{"compound": "HfSn2S3Se3", "system": "sheet", "method": "HSEsol", "remark": "doubtful", "electron affinity [eV]": 5.65}
{"compound": "LiFePO4", "space_group": "Fdd2", "method": "PBE+D2", "net moment [μB/atom]": 0.57, "expt.": "LiFePO4 (orthorhombic olivine, Pnma): saturation moment per atom = 0.6286 μB (single crystal, in a saturating field, 5 K, pulsed-field magnetization)"}
{"compound": "wurtzite GaN", "space_group": "P63mc", "method": "PBEsol", "bulk modulus [GPa]": 188, "expt.": "bulk modulus = 188 GPa (hexagonal)"}
{"compound": "TaNb2VO10", "space_group": "Pm, No. 6", "system": "8 GPa", "method": "PBEsol", "volume [Å³/atom]": 12.8}
{"compound": "6H-SiC", "system": "input structure in space group P63mc", "method": "PBEsol", "volume [Å³/atom]": 10.3, "expt.": "volume = 10.36 Å³/atom (6-layer polytype, diffraction)"}
{"compound": "ordered Ge0.75Si1.25C", "space_group": "Pm, No. 6", "system": "5 GPa", "method": "LDA", "volume [Å³/atom]": 12.6}
{"compound": "Sr3Nb2HfO9", "space_group": "P-3m1", "method": "PBEsol", "energy of formation [eV/atom]": -3.12}
{"compound": "CdZnSSe", "space_group": "P3m1, No. 156", "method": "Stillinger-Weber (force field)", "remark": "without LO-TO splitting", "top optical phonon [cm-1]": 425}